Compound & Symmetry & System & Theory & Remark & Theoretical band-gap energy [eV] & lab value \\
\hline
BaCdPF & P4/nmm, no. 129 & - & optB88-vdW & - & 1.2 & - \\
Ga₃PAs₂ & I-4m2, no. 119 & - & HSE06 & - & 1.5 & - \\
orthorhombic chromium vanadate & - & -1% uniaxial strain parallel to [001] & SCAN & - & 1.6 & unstrained CrVO4 (orthorhombic CrVO4-type (phase III), Cmcm): band gap = 2.62 eV (powder, 300 K, optical absorption) \\
CaZn2 & Imma & - & PBEsol+D3 & - & 0.0 & - \\
TaSnS₄ & - & nanosheet, in-plane strain: +1%, biaxial & GGA-PBEsol & - & 0.0 & - \\
W₂SSe₃ & - & nanosheet & HSE06@PBE & - & 2.1 & - \\
2H-tungsten diselenide & P6₃/mmc, no. 194 & - & GW (G0W0@LDA) & - & 1.4 & band gap = 1.25 eV (an indirect gap, at an unstated temperature) \\
Hf₃Mo₃C₂N₄ & P3m1, no. 156 & - & LDA & - & 0.0 & - \\
In3Ga2P3As2 & R3m & at 4 GPa & r2SCAN+D4 & - & 0.7 & - \\
Si₂CGe & R3m, no. 160 & (0001) biaxial strain, ε = +3% & GGA-PBE & - & 0.0 & - \\
WSTe & P-6m2, no. 187 & - & PBE+D3(BJ) & doubtful: the gap is so narrow that the bands may be crossed or inverted & 0.0 & - \\
Cu₂InAlTe₄ & I-4, no. 82 & -2.4% uniaxial strain parallel to [110] & GGA-PBEsol & - & 0.5 & - \\